| Formula | Symmetry | Case | Functional | Remark | Result | expt. |
|---|---|---|---|---|---|---|
| Ba3Ir2O9 | R-3m | - | Meep, on r²SCAN with the gap of HSE06 | - | wire-grid extinction ratio at 248 nm 5.2 dB; wire-grid transmittance at 248 nm 60 % | - |
| LiNbO3-type FeScO3 | - | - | r²SCAN+U, for one domain at 0 K | - | size of the longitudinal piezoelectric coefficient d along c 5.2 pC/N | - |
| chalcopyrite AgAlTe2 | - | - | r²SCAN+rVV10, Reuss's bound at 300 K | - | Reuss bulk modulus at 300 K by r2SCAN 48.5 GPa | - |
| rhombohedral ordered Mg0.8Hg0.2S | R3m | - | r²SCAN+rVV10 | - | lattice thermal conductivity along a at 300 K by the Boltzmann equation in r2SCAN 8.05 W/(m K); lattice thermal conductivity along b at 300 K by the Boltzmann equation in r2SCAN 8.05 W/(m K); lattice thermal conductivity along c at 300 K by the Boltzmann equation in r2SCAN 0.77 W/(m K); free path beyond which half of the heat is carried at 300 K by the Boltzmann equation in r2SCAN 17.1 nm; mean lattice thermal conductivity with one isotope of each element at 300 K by the Boltzmann equation in r2SCAN 5.81 W/(m K); share of the heat-carrying phonons' scattering that is by four-phonon collisions at 300 K by the Boltzmann equation in r2SCAN 21.0 % | - |
| RbSeO2F | Pnma | - | hybrid DFT (HSE06) | - | calculated least direct gap 3.92 eV | - |
| orthorhombic HoMoN2 | Pnma | - | DFT (r2SCAN) | - | volume 11.8 Å³/atom | - |
| monoclinic Ag2SiS3 | P2_1/c | - | hybrid DFT (HSE06) | - | calculated least direct gap 2.71 eV; calculated band gap with spin-orbit coupling 2.51 eV | - |
| trigonal Li2HfAs2 | P-3m1 | - | r²SCAN+rVV10, from the Fermi surface | - | mean plasma frequency 0.95 eV | - |
| hexagonal ScPdIn | P-62m | - | isotropic Eliashberg theory in r²SCAN | - | superconducting temperature by isotropic Eliashberg theory 0.4 K | - |
| monoclinic Bi2OF4 | C2/c | - | r²SCAN+rVV10 | - | density 8.85 g/cm³; energy above competing phases -4 meV/atom; cohesive energy 4.04 eV/atom | - |
| Y3GaO6 | Cmc21 | - | r²SCAN, of the electrons alone, at long wavelengths | - | birefringence 0.039; refractive index 1.960 | - |
| rhombohedral Hf5BN4 | R-3m | - | DFT (r2SCAN) | - | bulk modulus 251 GPa | - |
| rhombohedral Ba2Au17 | R-3m | element: Ba | a learned potential, harmonic, on a structure that the potential relaxed and DFT didn't | - | lowest optical phonon at Γ (negative if imaginary) by a learned potential 30 cm⁻¹; highest phonon at Γ without the LO shift by a learned potential 183 cm⁻¹; lowest phonon among the waves that double the cell (negative if imaginary) by a learned potential 23 cm⁻¹; most imaginary phonon (negative, or 0 if there is none) by a learned potential 0 cm⁻¹; top of the phonon spectrum by a learned potential 195 cm⁻¹; mean phonon frequency by a learned potential 89 cm⁻¹ | - |
| triclinic Y4Al4O11 | P1 | (1-12) surface plane | DFT (r2SCAN) | - | surface energy 1.53 J/m2 | - |
| hexagonal Zr5ZnSn3 | P6_3/mcm | - | DFT (r2SCAN) | - | net moment 0.00 μB/atom | - |
| tetragonal Cs2V5O13 | I4mm | - | r²SCAN+U | - | largest atomic moment 0.61 μB; magnetisation 0.00 T; lead of parallel spins over the best other order -5 meV per magnetic atom | - |
| orthorhombic Ti3GeO8 | Amm2 | - | DFT (r2SCAN) | - | largest longitudinal piezoelectric stress coefficient 6.48 C/m²; largest longitudinal piezoelectric strain coefficient 16.4 pC/N; largest longitudinal piezoelectric voltage coefficient 23.8 mV m/N; largest piezoelectric shear coefficient 18.9 pC/N; hydrostatic piezoelectric coefficient 12.6 pC/N; largest coupling of a longitudinal thickness vibration 16.9 % | - |
| orthorhombic ordered In0.5Al0.5N | Pmc2_1 | - | DFT (r2SCAN) | - | bulk modulus 172 GPa | - |
| CsCl-type RhZn | - | - | DFT (r2SCAN) | - | volume 13.3 Å³/atom | - |
| TeS2 | R-3m | - | HSE06, with r²SCAN's spin-orbit correction | - | calculated band gap in the photodiode 0.69 eV | - |
| orthorhombic NaV2O5 | Pmmn | - | r²SCAN+U | - | volume 12.2 Å³/atom | volume 12.12 Å³/atom (diffraction) |
| monoclinic CsCuHfTe3 | P2_1/m | - | Boltzmann equation in the hybrid HSE06 | - | share of the lattice thermal conductivity that is tunnelling between modes at 300 K by the Boltzmann equation in HSE06 15.06 %; ratio of the best direction's lattice thermal conductivity to the worst's at 300 K by the Boltzmann equation in HSE06 3.74; lattice thermal conductivity in its worst direction at 300 K by the Boltzmann equation in HSE06 0.31 W/(m K); mean width of the phonons, as a share of their frequency, at 300 K by the Boltzmann equation in HSE06 3.78 %; mean lattice thermal conductivity in HSE06 at 300 K 0.696 W/(m K) | - |
| orthorhombic Mg3MnRh4 | Pmmm | - | DFT (r2SCAN) | - | volume 14.5 Å³/atom | - |
| monoclinic Ca2Mn3O8 | C2/m | temperature: 300 | hybrid DFT (HSE06) | without scattering by spins | lattice thermal conductivity in its best direction at 300 K by the Boltzmann equation in HSE06 20.50 W/(m K); mean lattice thermal conductivity with one isotope of each element at 300 K by the Boltzmann equation in HSE06 16.62 W/(m K); lattice thermal conductivity along a at 300 K by the Boltzmann equation in HSE06 12.35 W/(m K); lattice thermal conductivity along b at 300 K by the Boltzmann equation in HSE06 17.22 W/(m K); lattice thermal conductivity along c at 300 K by the Boltzmann equation in HSE06 20.43 W/(m K) | - |
| Pd5TlP | P4/mmm | - | G0W0@r²SCAN | - | lifetime of electrons at 2 eV by G0W0 11.8 fs; inelastic mean free path of electrons at 2 eV by G0W0 8.2 nm; inelastic mean free path of electrons at 5 eV by G0W0 2.0 nm; lifetime of holes at 2 eV by G0W0 12.0 fs; inelastic mean free path of holes at 2 eV by G0W0 2.3 nm | - |
| orthorhombic SiP4O12 | Pbcn | (001) surface plane | DFT (r2SCAN) | - | surface energy 0.54 J/m2 | - |
| orthorhombic VNiGe | Pnma | - | DFT (r2SCAN) | - | volume 13.2 Å³/atom | - |
| Ag3PS4 | Pmn21 | (010) surface | r²SCAN+rVV10 | - | surface energy 0.32 J/m2 | - |
| hexagonal ErFe2Al | P6_3/mmc | (10-11) surface plane | DFT (r2SCAN) | - | surface energy 1.75 J/m2 | - |
| tetragonal HoFe2B2 | I4/mmm | - | DFT (r2SCAN) | - | density 8.57 g/cm³; energy above competing phases 44 meV/atom; states at Fermi level 0.29 per eV per atom | - |
| trigonal CdAs2 | P-3m1 | (11-20) surface plane | r²SCAN+D4 | - | surface energy 0.34 J/m2 | - |
| triclinic Li2Mn3O7 | P-1 | - | hybrid DFT (HSE06) | - | calculated least direct gap 3.56 eV | - |